Computed values

GGA-PBEsol predicts that Cu₃Ag₂Zn (No. 65) has a density of electronic states g(E) within roughly 0.4 eV on either side of the Fermi level of 0.283 states/eV per atom.
WC predicts that an orthorhombic-I HfO₂(010) slab (No. 61) (15.0 Å thick film) (remark: doubtful: it includes the strain energy of another functional's geometry) has a surface energy per unit area of 1.99 J/m2.
PBE0 gives Mg₃HgTe₂Se₂ (No. 35) an average volume per atom of 30.4 Å^3/atom.
HSE06 hybrid DFT gives the neutral point defect As_{Sb} (4-fold site) in Sr₂Cu₄AsSb₃ (No. 115) (30-atom supercell, referenced to the pure elements) (remark: doubtful: it includes the strain energy of another functional's geometry) a formation enthalpy of -0.14 eV.
rev-vdW-DF2 predicts that a TeSe₅(100) slab (No. 5) (10.5 Å thick film) has an EA of 5.12 eV.
GGA-PBEsol gives the (100) surface of AuAg5Zn6 (C2/m) (20.3 Å film) a surface energy per unit area of 0.99 J/m2.
optB88-vdW gives Mg₃AgCu₂ (No. 123) a density of electronic states g(E) within roughly 0.4 eV on either side of the Fermi level of 0.301 states/eV per atom.
r2SCAN meta-GGA predicts that YAuCuSi₂ (No. 119) has a formation enthalpy of -0.63 eV per atom.
In experiments on Ba2In2O5 (Ima2), the optical gap is 2.94 eV (at an unstated temperature, by diffuse reflectance spectroscopy, on a polycrystal). r2SCAN meta-GGA predicts that a Ba₂In₂O₅(001) slab (No. 12) (17.8 Å thick film) has a computed bandgap energy of 1.54 eV.
GGA-PBEsol predicts that the (100) surface of AgZn2GaO4 (I-42m) (12.0 Å film) has an ionization energy of 6.83 eV.
GGA-PBEsol predicts that a (101) slab of BaCaAsF (~8 Å thick, indexed on the ordered crystal's axes, outermost Ca replaced by Pb) has an EA of 2.81 eV.
As measured, undoped BaTiO3 (P4mm) has a band gap of 3.2 eV. GW (G0W0@r2SCAN) gives the point defect Se_{Ti} in orthorhombic BaTiO₃ (1 of 6 replaced) (remark: doubtful: the cells may differ in a second way, such as a distortion that only some of them made, so their differences needn't come from the stated change) a computed widest gap in the density of states around EF of 4.227 eV and a computed energy gap between occupied and unoccupied states of 4.227 eV.
r2SCAN meta-GGA predicts that a CaSc₄Ni₅(101) slab (No. 123) (12.4 Å thick film) has a surface energy per unit area of 1.74 J/m2.
SevenNet-l3i5 (machine-learned potential) gives Na₂TaNbSe₃Te (No. 8) a formation enthalpy of -0.86 eV per atom.
HSE06 hybrid DFT predicts that Mo substituting for Cr in CaCr2B6 (Immm) (1 in 6) has a density of electronic states g(E) within roughly 0.4 eV on either side of the Fermi level of 0.309 states/eV per atom.
DFT-LDA predicts that SrCaMg4As2P2 (Cmmm) (remark: doubtful) has a direction-averaged hole mass mh (harmonic mean) of 0.450 m0.
As measured, KNbO3 (Pm-3m) has a C11 of 255 GPa (cubic, high-temperature cubic phase), a C12 of 80 GPa (cubic perovskite) and a C44 of 90 GPa (cubic, high-temperature cubic phase). vdW-DF-cx predicts that cubic KNbO₃ has an arithmetic mean of the Voigt and Reuss shear moduli of 115.9 GPa, a VRH Young's modulus of 287.4 GPa, a c11 of 410.1 GPa, a c12 of 71.84 GPa, a c44 of 89.57 GPa and a Poisson's ratio νH in the Hill approximation of 0.240.
HSE06 hybrid DFT gives a CaC₄O₄(110) slab (No. 141) (7.3 Å thick film) an EA of 2.96 eV.
PET-OMat-S (machine-learned potential) gives Ca₃In₃Sn₂ (No. 63) an average volume per atom of 29.1 Å^3/atom.
HSE06+D3 gives Hg₆AsP₃Cl₄ (No. 1) a density of 6.358 g/cc, a mean nearest-neighbour (NN) spacing of 2.375 angstrom, an a of 6.097 angstrom, a cell parameter along the b axis of 8.297 angstrom, a c-axis length of 8.804 angstrom and a mean nearest-neighbour (NN) distance of arsenic for a coordination number of 3 of 2.458 angstrom.
DFT-LDA gives AlB2-type MgB₂ a density of electronic states g(E) within roughly 0.4 eV on either side of the Fermi level of 0.228 states/eV per atom.
HSE06 hybrid DFT gives the (11-20) surface of BaCa2Zn2Ga2 (R-3m) (6.8 Å film) (remark: doubtful: it includes the strain energy of another functional's geometry) a surface energy per unit area of 0.78 J/m2.
GGA-PBEsol gives the point defect Te_{Os} in Li₂NbOsO₆ (No. 148) (1 of 4 replaced) (remark: not the ground state) a substitution energy of -0.02 eV.
GGA-PBEsol predicts that Y3AlN (Pm-3m) has a density of electronic states g(E) within roughly 0.4 eV on either side of the Fermi level of 0.381 states/eV per atom.